First-principles data

- PbSn4Se5 (I4/mmm): PBE lattice constant a 4.306 Å, cell length c 30.46 Å, density 6.332 g/cm3, average distance from each atom to its closest neighbor 3.014 Å, shortest interatomic distance d_min 2.997 Å
- rhombohedral CoRh (R-3m, no. 166): PBE lattice constant a 2.647 Å, cell length c 12.75 Å, density 10.42 g/cm3, average distance from each atom to its closest neighbor 2.617 Å, shortest interatomic distance d_min 2.617 Å
- triclinic NbLi4KO5 (P-1, no. 2), Mo incorporated on the Nb sublattice, 1 in 4: PBEsol lattice constant a 5.749 Å, unit-cell parameter b 5.887 Å, cell length c 8.190 Å, average distance from the dopant site to its 5 nearest neighbors 1.934 Å, change in average atomic volume -0.147 %
- nevskite (BiSe) (P-3m1), Sb substituting for Bi (site 2 of 3), 16.7% Sb: PBE+D3(BJ) lattice constant a 4.197 Å, cell length c 22.57 Å, average distance from the dopant site to its 6 nearest neighbors 2.918 Å, change in average atomic volume -1.446 %
- hexagonal CsC8 (cesium graphite) (P6/mmm, no. 191): PBEsol lattice constant a 4.954 Å, cell length c 5.892 Å, density 3.036 g/cm3, average distance from each atom to its closest neighbor 1.635 Å, shortest interatomic distance d_min 1.429 Å
- germanium-IV, substitutional Ga, 1 in 32: LDA lattice constant a 6.878 Å, average distance from the dopant site to its 4 nearest neighbors 2.456 Å, change in average atomic volume -0.316 %
- cubic strontium disilicide: r2SCAN lattice constant a 6.544 Å [measured: a = 6.535 Å (polycrystal, 295 K, powder XRD with NIST Si standard)]
- orthorhombic Li2GeO3 (lithium metagermanate) (Cmc2_1, no. 36): PBEsol lattice constant a 9.612 Å, unit-cell parameter b 5.464 Å, cell length c 4.855 Å, density 3.504 g/cm3, average distance from each atom to its closest neighbor 1.809 Å, shortest interatomic distance d_min 1.723 Å [measured: a = 9.634, b = 5.481, c = 4.843 Å (diffraction, on the paper's own axes), density 3.5 g/cm³ (single crystal, 293 K, ultrasonic velocity)]
- pyrite-type copper disulfide, Br incorporated on the S sublattice, 1 in 16: LDA lattice constant a 5.693 Å, average distance from the dopant site to its nearest neighbor 2.328 Å, change in average atomic volume 1.886 %
- tetragonal Al2CuRu (P4/mmm, no. 123): PBEsol lattice constant a 3.040 Å, cell length c 5.650 Å
- Li4AsVO6 (C2): PBE lattice constant a 5.149 Å, unit-cell parameter b 8.900 Å, cell length c 5.094 Å, density 3.778 g/cm3, average distance from each atom to its closest neighbor 1.992 Å, mean bond length at the As site for 6-fold coordination 2.042 Å
- monoclinic AgNaF2 (Pm, no. 6): PBEsol lattice constant a 5.754 Å, unit-cell parameter b 3.250 Å, cell length c 8.607 Å, lattice angle β of the conventional cell 90.77 °
- trigonal ordered Ga0.5Al0.5P0.5Sb0.5 (P3m1, no. 156), Cd incorporated on the Al sublattice, 25% Cd: PBEsol lattice constant a 4.043 Å, cell length c 6.954 Å, average distance from the dopant site to its 4 nearest neighbors 2.646 Å, change in average atomic volume 0.476 %
- InS (indium monosulfide), 2D form: PBEsol lattice constant a 3.832 Å, separation of the outermost nuclei along the surface normal 5.155 Å
- tetragonal Ti4CN3 (P4/mmm, no. 123), O incorporated on the N sublattice (site 2 of 2), 1 in 12: PBE lattice constant a 3.020 Å, cell length c 8.555 Å, average distance from the dopant site to its 6 nearest neighbors 2.226 Å, change in average atomic volume 0.348 %
- tetragonal ordered Mg0.5Zn0.5Al2S4 (I-4m2, no. 119): PBEsol lattice constant a 7.127 Å, cell length c 10.07 Å
- RuCuAl4 (R-3m), Ge substituting for Al (next to 1 Cu and 3 Ru), 1 in 16: LDA lattice constant a 4.002 Å, cell length c 20.45 Å, average distance from the dopant site to its 4 nearest neighbors 2.407 Å, change in average atomic volume -0.726 %
- monoclinic Al2GaScO6 (Cm, no. 8): PBEsol lattice constant a 12.26 Å, unit-cell parameter b 3.041 Å, cell length c 5.823 Å, density 4.164 g/cm3, average distance from each atom to its closest neighbor 1.841 Å, mean bond length at the Sc site for 6-fold coordination 2.088 Å
- tetragonal AuPt (P4/mmm, no. 123), In incorporated on the Au sublattice (next to 8 Au and 4 Pt), 1 in 12: PBEsol lattice constant a 2.828 Å, cell length c 12.07 Å, average distance from the dopant site to its 12 nearest neighbors 2.864 Å, change in average atomic volume 0.642 %
- Al2SeS (P-6m2): PBE+D3(BJ) lattice constant a 3.638 Å, cell length c 16.02 Å
- hexagonal Ru3Re (P6_3/mmc, no. 194): PBE lattice constant a 5.472 Å, cell length c 4.326 Å
- trigonal Ga3P2Sb (P3m1, no. 156): PBEsol lattice constant a 4.001 Å, cell length c 9.846 Å
- TiMo3C2N2 (P-3m1), Ge substituting for C, 1 in 8: PBEsol lattice constant a 2.902 Å, cell length c 11.37 Å, average distance from the dopant site to its 6 nearest neighbors 2.346 Å, change in average atomic volume 3.565 %
- rhombohedral ordered Ge1.5Si1.5N4 (R-3m, no. 166), Sb incorporated on the Si sublattice, 1 in 6: PBEsol lattice constant a 5.721 Å, cell length c 14.14 Å, average distance from the dopant site to its 6 nearest neighbors 2.066 Å, change in average atomic volume 5.517 %
- CuAu-ordered Ga2SbAs (P-4m2), P substituting for As, 1 in 8: PBEsol lattice constant a 4.154 Å, cell length c 5.888 Å, average distance from the dopant site to its 4 nearest neighbors 2.412 Å, change in average atomic volume -0.702 %
- orthorhombic Zr2MgO5 (Cmcm, no. 63): PBEsol lattice constant a 3.964 Å, unit-cell parameter b 10.35 Å, cell length c 10.43 Å, density 4.449 g/cm3, average distance from each atom to its closest neighbor 2.023 Å, shortest interatomic distance d_min 1.976 Å
- monoclinic Ga2BP3 (Pm, no. 6): PBE lattice constant a 6.409 Å, unit-cell parameter b 3.642 Å, cell length c 8.990 Å
- hexagonal VNb2N3 (P-6m2, no. 187): r2SCAN lattice constant a 2.893 Å, cell length c 16.79 Å
- Bi3SbSTe5 (P1): PBE+D3(BJ) lattice constant a 4.301 Å, unit-cell parameter b 7.414 Å, cell length c 10.30 Å
- orthorhombic ordered PtGe0.5Si0.5 (Pmma, no. 51): PBEsol lattice constant a 4.901 Å, unit-cell parameter b 4.905 Å, cell length c 5.015 Å, density 13.52 g/cm3, average distance from each atom to its closest neighbor 2.488 Å, shortest interatomic distance d_min 2.483 Å
- orthorhombic GeS (Pnma): rev-vdW-DF2 lattice constant a 10.60 Å, unit-cell parameter b 3.688 Å, cell length c 4.270 Å, density 4.168 g/cm3, average distance from each atom to its closest neighbor 2.457 Å, average interlayer spacing 5.298 Å [measured: a = 10.44, b = 3.65, c = 4.3 Å (diffraction, on the paper's own axes), density 4.24 g/cm³ (orthorhombic, single crystal, calculated from X-ray cell)]
- monoclinic ordered Mg0.25Zn0.75O (Cm, no. 8): PBEsol lattice constant a 11.79 Å, unit-cell parameter b 3.250 Å, cell length c 5.601 Å